DFT results

formula  symmetry  functional  volume [Å³/atom]  measured
CaC2-II  C2/c  PET-OMat-S (machine-learned potential)  16.2  CaC2 (P-1): volume = 16.32 Å³/atom (diffraction)
ordered AlP$_{0.5}$As$_{0.5}$  R3m, rhombohedral  PBE+D3(BJ)  21.5  -